Crystal, Space group, Case, experiment, Functional, Remark, Result
CuSb3Zr2, P-4m2, "neutral vacancy on the Sb sublattice (5-fold site), 24 atoms/cell", -, DFT (PBEsol), -, electronic DOS in a window of about ±0.4 eV centered on the Fermi energy 0.657 states/eV per atom
Ga2Al3As3Sb2, Cm, "(010) surface, 8.4 Å film", -, DFT (PBE), -, mean nearest-neighbor separation 2.513 Å; height difference between the highest and lowest nuclei in the film 7.204 Å; shortest interatomic contact 2.457 Å
ordered Cd0.25Zn0.75O, Amm2, "Cu dopant on a Zn site (site 2 of 2), Cu doping level: 16.7%", -, DFT (PBEsol), -, lattice parameter a 3.273 Å; unit cell dimension b 7.819 Å; cell parameter along the c axis 8.335 Å; average bond length at the dopant site (4 nearest neighbors) 1.996 Å; relative change in mean atomic volume -0.296 %
CsLuS2, R-3m, -, "a = 3.98, c = 23.91 Å", r2SCAN meta-GGA, -, lattice parameter a 4.004 Å; cell parameter along the c axis 24.12 Å; density 5.532 g/cm³; mean nearest-neighbor separation 2.908 Å; shortest interatomic contact 2.722 Å
zincblende InN(110) surface, -, 10.6 Å thin film, -, HSE06 hybrid DFT, -, IP 5.79 eV
HfO2(100) surface, P42/nmc, 8.9 Å thin film, -, DFT (PBEsol), -, mean nearest-neighbor separation 2.051 Å; height difference between the highest and lowest nuclei in the film 7.269 Å; shortest interatomic contact 2.005 Å
CdHgMg3SSe4, Pm, -, -, DFT (PBEsol), -, atomic volume 26.4 Å³ per atom
Ba2Hf3O9Sr, Cmmm, -, -, DFT (PBEsol), -, ΔH_f -3.50 eV/atom
Br6K2Os, Fm-3m, -, -, r2SCAN meta-GGA, doubtful: the result may have an error that comes from the set-up or the analysis, electronic DOS in a window of about ±0.4 eV centered on the Fermi energy 0.393 states/eV per atom
θ-TaN, P-6m2, "(11-20) surface, 5.9 Å film", -, DFT (PBEsol), -, surface energy γ 3.40 J/m^2
Sc2AlAs3, Immm, "(001) surface, 11.5 Å film", -, DFT (PBEsol), doubtful, electronic DOS in a window of about ±0.2 eV centered on the Fermi energy 0.116 states/eV per atom
ordered WSe0.25Te1.75, Cm, -, -, rVV10, -, ΔH_f -0.02 eV/atom
CaSb2, -, "thin film exposing the (010) face, about 9 Å thick, with lanthanum in place of the outermost calcium", -, DFT (PBEsol), doubtful, electronic DOS in a window of about ±0.2 eV centered on the Fermi energy 0.439 states/eV per atom
GeSSnTe(11-20) surface, R3m, 6.2 Å thin film, -, DFT (PBEsol), -, IP 4.51 eV
ilmenite-type GeO3Zn(11-20) surface, R-3, 10.0 Å thin film, -, rigid-ion Morse (force field), -, surface energy γ 1.89 J/m^2
anatase-type O2Zr(110) surface, I41/amd, 7.1 Å thin film, -, RPBE, -, IP 5.73 eV
Al2Si, P-3m1, "neutral vacancy on the Si sublattice, supercell of 27 atoms, under aluminum-rich conditions", -, PET-OMat-S (machine-learned potential), -, ΔE_f -0.01 eV
Al4NiRu, R-3m, -, -, DFT (PBEsol), -, calculated E_g 0.00 eV
C2SiTa, P63mc, "N dopant on a C site (next to 4 Ta), 1 of 24 replaced", -, r2SCAN meta-GGA, doubtful: it includes the strain energy of another functional's geometry, ΔE_sub -1.65 eV
HfMgO8Ta2, C2, "neutral antisite Mg on the Ta sublattice (site 1 of 2), 24-atom supercell, referenced to the pure elements", -, DFT (PBE), -, ΔE_f 8.11 eV
BaO6SrTi2, Fm-3m, -, -, DFT-LDA, -, atomic volume 11.9 Å³ per atom
S8TaW3, Cm, "2D form, 1-layer", -, DFT-LDA, -, electronic DOS in a window of about ±0.2 eV centered on the Fermi energy 0.270 states/eV per atom
BiSb5Te9, Cm, -, -, DFT-LDA, doubtful: the gap is so narrow that the bands may be crossed or inverted, calculated E_g 0.14 eV
Ge2MgO6Zn, R3, -, -, rigid-ion Morse (force field), -, Hill-averaged shear modulus G_H 89.64 GPa; VRH Young's modulus 232.3 GPa; c11 383.4 GPa; c12 147.8 GPa; c13 88.76 GPa; c33 309.0 GPa
O3W, Pm-3m, "neutral O interstitial, 32 atoms/cell", -, DFT (PBEsol), -, net spin magnetisation per cell 2.038 μB; largest atomic spin magnetic moment 1.552 μB
LiS3SeTeY3, P-6, -, -, DFT-LDA, -, directionally averaged hole effective mass (harmonic mean) 0.709 mₑ; mixing enthalpy with respect to P-62m LiY3S3Se2 and P-62m LiY3S3Te2 -3.157 meV per atom
GaNb4Se8, F-43m, -, -, DFT (PBE), doubtful, electronic DOS in a window of about ±0.4 eV centered on the Fermi energy 0.474 states/eV per atom
tetragonal AgGaS2(110) surface, -, 4.0 Å thin film, -, PET-OMat-S (machine-learned potential), -, surface energy γ 0.28 J/m^2
MnSe5Zn4(11-20) surface, R3m, 8.2 Å thin film, -, r2SCAN meta-GGA, -, surface energy γ 0.42 J/m^2
orthorhombic AgAlO2(010) surface, -, 10.3 Å thin film, bulk AgAlO2 (Pna21): band gap = 2.95 eV (powder), DFT (PBE), -, calculated E_g 0.82 eV
H2MnO2, -, "neutral vacancy on the O sublattice in a sheet, 35 atoms/cell", -, DFT (PBEsol), not the ground state; doubtful, conduction band minimum below the vacuum level 1.59 eV
ceria (CeO2), Fm-3m, -, volume = 13.20 Å³/atom (diffraction), r2SCAN meta-GGA, -, atomic volume 13.4 Å³ per atom